Simulation summary

HfTi₂BaO₆ in No. 123 was studied in PBEsol, where its formation energy equals -2.8 eV/atom.

PtPdNi2Si4 in Pm was studied in LDA (remark: doubtful: it includes the strain energy of another functional's geometry), where its formation energy equals -0.6 eV/atom.

Within r2SCAN, BiFe₅O₈ in No. 166 is found to have a magnetization M of 0.2 μ_B/atom.

Within PBEsol, TiSiC₂ in No. 186 is found to have a mean atomic volume of 12 Å³/atom.

Within vdW-DF-C09, SnBaO₂ in No. 129 (remark: doubtful) is found to have a directionally averaged hole effective mass (harmonic mean) of 1.477 m₀.

NbTaLi₂O₆ in No. 148 was studied in r2SCAN (remark: doubtful), where its directionally averaged hole effective mass (harmonic mean) equals 1.700 m₀.

Within HSE06@PBE, ZrCdY₂O₆ in No. 14 (-1.5% uniaxial strain along [100]) is found to have a computed band-gap energy of 3.5 eV.

MnTiSr₂O₆ in No. 225 was studied in LDA (remark: not the ground state), where its largest atomic spin magnetic moment equals 2.411 Bohr magnetons.

Ru2GeSi in P21 was studied in PET-OMAD-S (machine-learned potential), where its mean atomic volume equals 13 Å³/atom.

Ni₂Co₃Si₁₀ in No. 12 (+3% uniaxial strain along [010]) was studied in SCAN, where its density of electronic states g(E) within roughly 0.4 eV on either side of the Fermi level equals 0.214 states/eV per atom.

Within WC, elpasolite Cs2NaYF6 in Fm-3m is found to have a computed smallest valence-to-conduction band gap at the same k-point of 6.805 eV.

Ti2NbCN2 in P-3m1 (-1.5% biaxial strain in the (0001) plane) was studied in PBE (remark: doubtful: the k-mesh, or the interpolation on it, may be too coarse), where its density of electronic states g(E) within roughly 0.2 eV on either side of the Fermi level equals 0.361 states/eV per atom.

Within PBE, anhydrite II (anhydrous calcium sulfate) is found to have a formation energy of -2.1 eV/atom. In the lab, it shows a formation enthalpy of -1432.7 kJ/mol, or -2.4748 eV/atom (298 K).

Within PET-MAD-S 1.6 (machine-learned potential), ZrHf₂Y in No. 25 (+3.6% uniaxial strain along [001]) is found to have a lowest zone-center optical phonon frequency (negative if imaginary) of 69.28 cm-1.

MoWO₆ in No. 4 was studied in PBEsol, where its distance from oxygen to the closest atom in its first coordination shell equals 1.737 angstrom and its maximum first-shell bond length around oxygen equals 1.921 angstrom.

Within PET-MAD-S 1.6 (machine-learned potential), GeCO₄ in No. 5 (at 5 GPa) is found to have a mean atomic volume of 12 Å³/atom.

Within PBEsol, Ni₇PtGe₂Si₆ in No. 6 (+2.4% biaxial strain in the (010) plane) is found to have a maximum first-shell bond length around silicon of 2.750 angstrom and a strain perpendicular to the (010) plane of -3.224 %.

A 2D form of Si (elemental silicon) was studied in LDA, where its E_vac − E_F equals 4.9 eV.

In₂Zn₂CdO₆ in No. 160 was studied in SevenNet-0 (machine-learned potential), where its elastic constant C44 equals 30.99 GPa.

Within PBEsol, Ga₂Sc₂As₃N in No. 139 (on the lattice of Sc2In2As3N) is found to have a density of electronic states g(E) within roughly 0.2 eV on either side of the Fermi level of 0.214 states/eV per atom.

ZnP2O6 in Cc (+1% uniaxial strain along [100]) was studied in CHGNet 0.3.0 (machine-learned potential), where its energy difference ΔE with respect to the unstrained lattice equals 0.259 meV/atom and its uniaxial stress (+ tensile, − compressive) equals 0.596 GPa.

Within PBE, In₄NPAs₂ in No. 8 (-1% biaxial strain in the (001) plane) is found to have a computed band-gap energy of 0.0 eV.

Within PBEsol, a sheet of Hf2Sn2TeS3Se4 (+1% biaxial strain in its plane) is found to have an ionisation energy of 6.0 eV.

Zr₂CN in No. 166 (+1.5% biaxial strain in the (0001) plane) was studied in PBEsol, where its mean atomic volume equals 13 Å³/atom.

Within r2SCAN, Ta (elemental tantalum) in No. 225 is found to have a mean atomic volume of 19 Å³/atom. In experiments on Ta (P-421m), the volume is 18.41 Å³/atom (diffraction).

Within LDA, Cd4Hg2SeTe5 in P3m1 (remark: doubtful: it includes the strain energy of another functional's geometry) is found to have a formation energy of -0.2 eV/atom.

Ga₈Se₅S₃ in No. 8 (-3.6% biaxial strain in the (100) plane) was studied in LDA, where its computed band-gap energy equals 1.5 eV.

Within rev-vdW-DF2, WVN in No. 8 is found to have a computed band-gap energy of 0.0 eV.

Within PBEsol, NiCo₄Fe₅ in No. 123 (+1% biaxial strain in the (001) plane, other dimensions held) is found to have an average nearest-neighbor distance of 2.437 angstrom, a distance from cobalt to the closest atom in its first coordination shell of 2.426 angstrom and a maximum first-shell bond length around cobalt of 2.847 angstrom.

Within rev-vdW-DF2, PbSi₃C₃Sn in No. 156 (+3% uniaxial strain along [11-20]) (remark: doubtful: the cells may differ in a second way, such as a distortion that only some of them made, so their differences needn't come from the stated change) is found to have a mean atomic volume of 16 Å³/atom.

AlGaIn₂Sb₄ in No. 156 was studied in MS2 (remark: doubtful), where its density of electronic states g(E) within roughly 0.2 eV on either side of the Fermi level equals 0.020 states/eV per atom.

LaNiBN in P4/nmm (+2.4% biaxial strain in the (110) plane, other dimensions held) was studied in CHGNet 0.3.0 (machine-learned potential), where its energy difference ΔE with respect to the unstrained lattice equals 10.96 meV/atom and its ⟨σ_∥⟩ (tension positive) equals 4.906 GPa.